Calculated properties

At the r²SCAN level, Ba3Hf2GeO9 (P-3m1) shows a cell volume per atom of 14 Å3/atom.
According to r²SCAN, tetragonal Rh$_2$FeGa (I4/mmm, no. 139) has a cell volume per atom of 13 Å3/atom.
At the r²SCAN level, monoclinic Na$_2$CoFe$_2$O$_5$ (P2$_1$, no. 4) shows a heat of formation of -1.6 eV atom⁻¹.
According to an optimally tuned hybrid, monoclinic KB$_5$O$_7$(OH)$_2$·H$_2$O (P2$_1$/c, no. 14) has a calculated energy gap of 10.6 eV.
At the r2SCAN+D4 level, BBr3 (P63/m) shows a heat of formation of -0.6 eV atom⁻¹.
According to the RPA on the volume (on PBEsol's orbitals), cubic NaBe$_4$SbO$_7$ (F$\bar{4}$3m, no. 216) has a RPA equilibrium volume of 8.74 Å3/atom. Measurements on NaBe4SbO7 (P63mc) find a volume of 8.89 Å³/atom (diffraction).
According to r2SCAN+rVV10, RbK2AuSi4 (P-4m2) has a shear modulus of 11.9 GPa and a Young's modulus of elasticity of 30.5 GPa.
According to GGA-PBE, Y2MgCu2 (P4/mbm) has a cell volume per atom of 22 Å3/atom. In experiments on Y2MgCu2 (P4/mbm), the volume is 21.76 Å³/atom (diffraction).
At the GGA-PBEsol level, orthorhombic TiFeB (Pnma, no. 62) shows a calculated energy gap of 0.0 eV.
At the r²SCAN level, cubic K$_2$SiF$_6$ (Fm$\bar{3}$m, no. 225) shows a ρ$_{calc}$ of 2.82 g/cm³, an energy relative to the most stable decomposition products of -79 meV atom⁻¹ and a crystal binding energy relative to isolated atoms of 4.71 eV atom⁻¹. As measured, it has a density of 2.668 g/cm³ (hieratite, observed).
At the HSE level, tetragonal Rb$_2$LiTaO$_4$ (I$\bar{4}$, no. 82) shows a calculated energy gap of 5.8 eV.
According to HSE, Li4TiO4 (Cmcm) has a calculated minimum direct band gap of 6.52 eV.